Calculated properties

formula  symmetry  system  measured  functional  remark  theoretical band-gap energy [eV]
CoZnOSe  P3m1  on the lattice of CoZnOS  -  DFT (PBEsol)  -  0.00
Ge3As4  I-43d  -  -  DFT (PBEsol)  -  0.00
Zr8Al4CN3  P-3m1  lattice fixed to that of Ti8Al4CN3  -  DFT (r2SCAN)  -  0.00
vanadium(IV) sulfide (VS2)  -  2D form, lattice fixed to that of TaS2  -  RPBE  doubtful: the gap is so narrow that the bands may be crossed or inverted  0.10
ordered Mg0.5Zn0.5O  P3m1  -  Mg0.5Zn0.5O (alloy, P63mc): band gap = 4.5 eV (film)  PBE0@PBE  -  4.24
dipotassium telluride (K2Te)  Fm-3m  under 1 GPa pressure  -  hybrid DFT (HSE06)  -  2.97
ordered Sc0.5Ga0.5N  P4/mmm  uniaxially strained by -1.6% along [100]  -  DFT (r2SCAN)  -  0.00
Mo3ReS6Se2  P3m1  +3% shear strain between [1-100] and [11-20]  -  r²SCAN+D3(BJ)  -  0.00
Ba2LaNbO6  Fm-3m  -  -  r²SCAN0  -  5.51
ordered MoSTe0.5Se0.5  P3m1  -  -  HSE06@PBE  -  0.77
strontium zirconium trioxide (SrZrO3)  Pnma  [010] axis strained by -3%, remaining dimensions unchanged  -  PBE0@PBE  -  6.48
33R-carborundum  -  -  band gap = 3.0 eV (33R)  r²SCAN+rVV10  -  2.33
BeCdSSe  R3m  -  -  GLLB-SC  -  3.39
ordered Cd0.4Zn0.6S0.6Se0.4  R3m  uniaxially strained by -1.5% along [0001]  -  r²SCANh  -  2.42
YTaAg3Ga3  P-4m2  biaxially strained by +0.5% in the (110) plane  -  DFT (PBEsol)  -  0.00
FeAg  P4/mmm  lattice fixed to that of FePt  -  DFT (PBE)  -  0.00